Calculated properties

Calculations on AgCu2ScY2O6 (C2) with GGA-PBEsol yield a volume per atom of 14.5 Å³ per atom.
Calculations on Mn2V3TaTi4 (Amm2) ([100] axis strained uniaxially by +1%) with GGA-PBEsol yield a volume per atom of 14.1 Å³ per atom.
Calculations on β-cristobalite SiO2 (I-42d) (+0.8% biaxial strain in the (001) plane) with BEEF-vdW yield a volume per atom of 15.3 Å³ per atom. Experimentally, unstrained SiO2 (P3221) has a volume of 12.55 Å³/atom (diffraction).
Calculations on SrPdAu4 (F-43m) with MS0 yield a volume per atom of 19.4 Å³ per atom.
Calculations on Li2RbSbBr6 (R-3) ((0001) biaxial strain, ε = -1.6%) with mBEEF yield a volume per atom of 34.3 Å³ per atom.
Calculations on Ba3PbSbSe2Br (Immm) with GGA-PBEsol yield a volume per atom of 35.8 Å³ per atom.
With B3LYP+SOC, we obtain for SrN6 (Fddd) a volume per atom of 15.7 Å³ per atom.
With r²SCAN, we obtain for CaO2 (Immm) (-2.25% biaxial strain in the (100) plane) a volume per atom of 12.5 Å³ per atom.
Calculations on WNiO4 (P2/c) ((100) biaxial strain, ε = +1.5%) with HSE06 (remark: not the ground state) yield a volume per atom of 10.9 Å³ per atom. Experiment gives unstrained WNiO4 (P2/c) a volume of 10.65 Å³/atom (diffraction).
Calculations on La2S2Te (Immm) with AM05 yield a volume per atom of 35.4 Å³ per atom.
Calculations on Zr4CN (Cmmm) with PET-MAD-S 1.6 (machine-learned potential) yield a volume per atom of 16.6 Å³ per atom.
With PET-OMAD-S+D3(BJ) (machine-learned potential), we obtain for zinc-blende InN ((001) biaxial strain, ε = +2.4%) a volume per atom of 15.4 Å³ per atom. In the lab, unstrained InN (P63mc) shows a volume of 15.39 Å³/atom (diffraction).
Calculations on Cd2STe (R-3m) (at 2 GPa) with LDA yield a volume per atom of 22.1 Å³ per atom.
Calculations on L12 Pd3V with SevenNet-l3i5 (machine-learned potential) yield a volume per atom of 14.9 Å³ per atom. When Pd3V (I4/mmm) is measured, the volume is 14.34 Å³/atom (diffraction).
With GGA-PBEsol, we obtain for GaIrTiMg (F-43m) ([111] axis strained uniaxially by +1%) a volume per atom of 14.8 Å³ per atom.
Calculations on Mg3N2 (R-3c) (at 4 GPa) with GGA-PBEsol yield a volume per atom of 11.6 Å³ per atom.
With GGA-PBEsol, we obtain for Ba2CdSeO6 (Fm-3m) a volume per atom of 13.5 Å³ per atom.
With rMS-RPBEl, we obtain for hcp Ru (P6_3/mmc) a volume per atom of 13.5 Å³ per atom. Measurements on it find a volume of 13.55 Å³/atom (diffraction).
Calculations on PtRhCo8 (P4/m) with GGA-PBEsol yield a volume per atom of 11.3 Å³ per atom.
Calculations on Zn4AuZr (P6/mmm) with GGA-PBEsol yield a volume per atom of 15.6 Å³ per atom.
Calculations on TiGe2 (I4/mmm) with HSE06 yield a volume per atom of 15.9 Å³ per atom. As measured, TiGe2 (Fddd) has a volume of 15.97 Å³/atom (diffraction).
With HSE06, we obtain for Al2Ru (I4/mmm) ([110] axis strained uniaxially by -0.75%) a volume per atom of 13.6 Å³ per atom.
With OFR2, we obtain for Zn3Be2SSe4 (R3m) a volume per atom of 19.6 Å³ per atom.
Calculations on Al3In3P2Sb4 (P3m1) (at 3 GPa) with optB88-vdW yield a volume per atom of 28.2 Å³ per atom.
With HSE06, we obtain for Al2In2NAs3 (P-4m2) a volume per atom of 22.0 Å³ per atom.
Calculations on stannite-type CuMn2InSe4 (I-42m) (-2.25% biaxial strain in the (001) plane) with B3LYP yield a volume per atom of 25.9 Å³ per atom.
With r²SCAN, we obtain for NbTa2AsP2 (Amm2) a volume per atom of 16.4 Å³ per atom.
Calculations on GaAlN2 (P4/nmm) (superlattice with a 2 + 2 repeat) with GGA-PBEsol yield a volume per atom of 8.9 Å³ per atom.
Calculations on LuSeF (P-6m2) with r²SCAN yield a volume per atom of 17.3 Å³ per atom.
With GGA-PBEsol, we obtain for Al2CO (P-4m2) ((001) biaxial strain, ε = +3%) a volume per atom of 11.3 Å³ per atom.
Calculations on TiSc4O8 (C2/m) with GGA-PBEsol yield a volume per atom of 12.0 Å³ per atom.
Calculations on Al2GaYN4 (Cm) with PET-OMAD-S (machine-learned potential) yield a volume per atom of 12.4 Å³ per atom.